DFT results

| compound | space group | system | method | remark | result | measured |
|---|---|---|---|---|---|---|
| GaSbTe3 | R3m | - | rev-vdW-DF2 | doubtful: it includes the strain energy of another functional's geometry | formation energy per atom -0.12 eV per atom | - |
| Mn2VSbTe5 | - | two-dimensional structure | GGA-PBE | doubtful | electron work function 4.94 eV | - |
| RbY2CuS4 | Cmcm | - | GGA-PBEsol | without LO-TO splitting | ω_max(Γ) 335 cm-1 | - |
| FeCoNi | I4mm | -2% biaxial strain in the (100) plane | GGA-PBE | - | electronic DOS in a window of about ±0.2 eV centered on the Fermi energy 1.072 states/eV per atom; mean carrier speed at the Fermi energy 2.710 10⁵ m/s; spin polarisation near the Fermi level -67.71 %; largest on-site spin moment 2.569 Bohr magnetons; energy relative to the unstrained structure 8.704 meV atom⁻¹; mean in-plane stress σ∥ (positive = tensile) -6.644 GPa | - |
| In2Sb2S3Te3 | - | two-dimensional structure | AM05 | doubtful | conduction band minimum below the vacuum level 4.66 eV | - |
| CdHg2Te3 | C222 | - | DFT-LDA | - | average volume per atom 33.5 A^3/atom | - |
| Al2PN | P-4m2 | - | MACE-MPA-0 (machine-learned potential) | - | Hill shear modulus 52.55 GPa; polycrystalline Young's modulus (Hill) 138.5 GPa; elastic stiffness c11 180.9 GPa; elastic stiffness c12 79.00 GPa; elastic stiffness c13 111.4 GPa; elastic stiffness c33 178.5 GPa | - |
| In2PAs | P-4m2 | +4.5% uniaxial strain along [001] | GFN1-xTB (tight binding) | - | frequency of the lowest Γ-point optical mode (negative values denote imaginary frequencies) 37.94 cm-1 | - |
| GeSi11 | C2 | - | r²SCAN | - | average volume per atom 20.3 A^3/atom | - |
| SnGe5 | P2_1 | - | GGA-PBEsol | - | cell length a 6.008 Å; b 6.077 Å; c 7.210 Å; ρ 6.079 g/cm3; mean nearest-neighbor separation 2.510 Å; angle between the a and c axes of the conventional cell 90.30 degrees | - |
| CuAlCr4S8 | F-43m | - | GGA-PBEsol | - | magnetic moment 0.85 Bohr magnetons per atom | - |
| Sc2GaAlO6 | P-6m2 | +2.4% strain applied along the [11-20] axis | HSE | - | calculated E_gap 4.97 eV | - |
| NbSTe | P3m1 | P3m1 chemical order, 20% hetero-pairs | PBE+D3(BJ) | - | average volume per atom 21.6 A^3/atom | - |
| ordered Si0.5Ge0.5 | P3m1 | (0001) biaxial strain, ε = +1.6% | GW (G0W0@PBE) | - | calculated E_gap 0.66 eV | Si0.5Ge0.5 (alloy, amorphous): optical gap 1.45 eV (film, hydrogenated a-Si,Ge:H, about 50 at.% Ge, glow discharge, Tauc plot) |
| ZrTiTa2Si2 | Amm2 | - | r²SCAN | - | first-shell Si bond distance (max.) 2.971 Å | - |
| Y2HfSiO7 | Cm | +1% strain applied along the [001] axis | GGA-PBE | - | effective mass of electrons 0.49 mₑ | - |
| LaLuO3 | P3m1 | (0001) biaxial strain, ε = -2% | WC | - | energy relative to the unstrained structure 10.48 meV atom⁻¹; mean in-plane stress σ∥ (positive = tensile) -5.829 GPa | - |
| Au3Ag3Sn2 | Pmm2 | +1.6% uniaxial strain along [010], other dimensions held | GGA-PBEsol | - | mean nearest-neighbor separation 2.904 Å; smallest first-neighbour distance of silver 2.851 Å; first-shell Ag bond distance (max.) 3.087 Å | - |
| Ta2O5 | Cm | - | HSE06@PBE | - | calculated minimum direct band gap 4.991 eV | Ta2O5 (Amm2): band gap 4.0 eV (powder, diffuse reflectance) |
| LiAlCl4 | - | two-dimensional structure, same cell size and shape as LiGaCl4 | r²SCAN | - | E_vac − E_VBM 8.14 eV | - |
| Sr2TiSnO6 | I4/m | - | GGA-PBEsol | - | average volume per atom 12.5 A^3/atom | - |
| Tl3BiSbCl9 | P3m1 | - | HSE06@PBE | - | calculated E_gap 3.34 eV | - |
| orthorhombic BaCl2 | Pnma | (100) biaxial strain, ε = -0.75% | GGA-PBEsol | - | frequency of the lowest Γ-point optical mode (negative values denote imaginary frequencies) 35.00 cm-1; mean high-frequency relative permittivity 3.396; static refractive index n(0) averaged over directions 1.843 | unstrained BaCl2 (α, Pnma): refractive index 1.73 (at 589 nm) |
| ordered In0.625Ga0.375S | P3m1 | - | MACE-MPA-0+D3(BJ) (machine-learned potential) | - | average volume per atom 25.1 A^3/atom | - |
| fcc Ir | Fm-3m | - | GGA-PBE | - | ρ 22.07 g/cm3; mean nearest-neighbor separation 2.735 Å; cell length a 3.867 Å; average distance from the Ir site to its 12 nearest neighbors 2.735 Å | density 22420 kg/m³ (at STP), a = 3.839 Å (fcc, 298 K) |
| CuSbF4 | Cmmm | - | DFT-LDA | doubtful | electronic DOS in a window of about ±0.2 eV centered on the Fermi energy 0.457 states/eV per atom | - |
| MoZrS4 | P-6m2 | same cell size and shape as MoReS4 | PBE+D3(BJ) | doubtful | electronic DOS in a window of about ±0.2 eV centered on the Fermi energy 0.196 states/eV per atom | - |
| Ba5Fe2Cr3O14 | Cm | - | PBE+U | - | magnetic moment 0.25 Bohr magnetons per atom | - |
| hexagonal close-packed Ru | - | - | SCAN | - | mean carrier speed at the Fermi energy 7.099 10⁵ m/s | - |
| Cd4ZnTe5 | Imm2 | -1% biaxial strain in the (001) plane | HSE06@PBE | - | calculated E_gap 1.43 eV | Cd0.8Zn0.2Te (alloy, F-43m): optical gap 1.57 eV (300 K, transmission cut-on energy, optical transmission) |
| RbCaBr2I | Pmma | -2.4% strain applied along the [001] axis | GGA-PBE | - | energy relative to the unstrained structure 1.504 meV atom⁻¹; uniaxial stress (tension positive) -0.468 GPa | - |
| FeNi2O3 | P-3m1 | - | r2SCAN+rVV10 | not the ground state | electronic DOS in a window of about ±0.2 eV centered on the Fermi energy 0.443 states/eV per atom; spin polarisation near the Fermi level -100 %; largest on-site spin moment 3.731 Bohr magnetons | - |